First-principles data

- Al3PAs2 (space group No. 119), (100) face, 9.9 Å film: DFT-HSE06 CBM depth below vacuum 4.5 eV
- HfZrS3Se, P substituting for S (site 1 of 3) in a sheet, 16.7% P: DFT (LDA) z_max − z_min of the atomic positions 3.167 Å, mean dopant–neighbour distance over the 3 closest atoms 2.543 Å, relative variation of the area per atom -1.905 %
- InI (space group No. 63): DFT-HSE06 calculated VBM–CBM gap 1.2 eV
- ordered W0.5Mo0.5SeTe (space group No. 156), neutral Te_{Se} (next to 3 Mo), 24-atom cell, from the pure elements: DFT (LDA) (remark: doubtful: it includes the strain energy of another functional's geometry) energy of formation 0.6 eV
- In3NPAs (space group No. 156), (11-20) face, 4.0 Å film: DFT-PBE calculated Eg^dir 1.631 eV
- ordered ZnS0.5Se0.5 (space group No. 26), (010) face, 13.4 Å film: PBE0@PBE CBM depth below vacuum 3.2 eV
- B2 ScRu (space group No. 221), (110) face, 4.5 Å film: DFT-PBE electron work function 4.0 eV
- ordered RuGe0.25Si0.75 (space group No. 146), neutral Va_{Ru} (next to 2 Ge, 6 Ru and 5 Si), 32-atom cell, from the pure elements: rev-vdW-DF2 (remark: doubtful: it includes the strain energy of another functional's geometry) energy of formation 1.0 eV
- B2 RhAl, (110) face, 8.5 Å film: DFT (LDA) (remark: doubtful: it includes the strain energy of another functional's geometry) surface energy γ 2.3 J m-2
- TiNbC2 (space group P2/m): DFT-r2SCAN mean nearest-neighbour (NN) distance of niobium for a coordination number of 6 2.218 Å
- R8 Si (space group No. 148): PET-OMAD-S (machine-learned potential) cell volume per atom 18 Å3/atom [experiment: Si (Fd-3m): volume 20.02 Å³/atom (300 K, diffraction)]
- Ge2Si5 (space group No. 1), neutral Va_{Si} (site 1 of 10), 28-atom cell: DFT (LDA) calculated gap between the highest occupied and lowest unoccupied levels 0.000 eV
- PtS2 (space group No. 164), sheet, 3 layers: DFT-r2SCAN ionization potential (IP) 5.6 eV
- wurtzite MgS (space group No. 186), neutral Va_{Mg}, 36-atom cell: DFT-r2SCAN average outward relaxation of the first-neighbor shell around the defect 0.062 Å, maximum change in position of a host atom 0.089 Å
- Zn3Ga2O6 (space group No. 160): PBE+D3 calculated max. energy gap near EF 1.027 eV, calculated gap between the highest occupied and lowest unoccupied levels 1.027 eV
- Sn4PbGeTe6 (space group No. 12): DFT-r2SCAN E_mix (ref. Sn2GeTe3 and Sn2PbTe3, both P-3m1) 6.831 meV atom⁻¹